Simulation summary

At the r2SCAN level, Mn2CSb (P63/mmc) shows an average volume per atom of 13.7 Å3/atom.
According to r2SCAN, Tl$_{4}$SnSe$_{8}$ (R3m) (-1.5% uniaxial strain parallel to [0001]) has an average volume per atom of 29.2 Å3/atom.
According to r2SCAN, MnRh$_{2}$Pb$_{4}$ (P4/mmm) (remark: not the ground state) has an average volume per atom of 21.9 Å3/atom.
According to HSE06, Al$_{2}$GeTe (I$\bar{4}$2d) (at 4 GPa) has an average volume per atom of 25.1 Å3/atom.
At the SevenNet-0 (machine-learned potential) level, MnGa4 (Im-3m) (remark: not the ground state) shows an average volume per atom of 17.6 Å3/atom.
According to r2SCAN, pyrochlore Y$_{2}$Mo$_{2}$O$_{7}$ has an average volume per atom of 12.3 Å3/atom. When it is measured, the volume is 12.17 Å³/atom (diffraction).
According to HSE06, Hf3Co4Al (R-3m) has an average volume per atom of 15.3 Å3/atom.
At the HSE06 level, Ni$_{4}$Co$_{2}$AuIn$_{3}$ (Pm) (remark: doubtful) shows an average volume per atom of 16.2 Å3/atom.
According to r2SCAN, TiNiAgAl (F$\bar{4}$3m) has an average volume per atom of 14.3 Å3/atom.
At the Vashishta (force field) level, silicon dioxide (P6$_{3}$22) (-0.8% uniaxial strain parallel to [11$\bar{2}$0]) (remark: doubtful: this method may have relaxed the cell to another structure than the given one) shows an average volume per atom of 14.6 Å3/atom. As measured, unstrained SiO2 (P3221) has a volume of 12.54 Å³/atom (diffraction).
At the r2SCAN level, CuZnAs (P6$_{3}$mc) ((11$\bar{2}$0) in-plane biaxial strain of -3%) shows an average volume per atom of 17.1 Å3/atom.
According to r2SCAN+D3(BJ), Sn$_{3}$S$_{2}$Se$_{2}$Te$_{2}$ (P3m1) (remark: doubtful) has an average volume per atom of 27.2 Å3/atom.
According to r2SCAN, LaGa$_{3}$ (I4/mmm) has an average volume per atom of 21.7 Å3/atom.
At the HSE06 level, Ba2MnPtN (P4/mmm) (at 4 GPa) shows an average volume per atom of 23.2 Å3/atom.
According to PET-OMat-S (machine-learned potential), FeSb$_{2}$O$_{6}$ (P$\bar{3}$1m) has an average volume per atom of 12.4 Å3/atom.
According to HSE06, lanthanum orthoarsenate (I4$_{1}$/a) has an average volume per atom of 13.3 Å3/atom.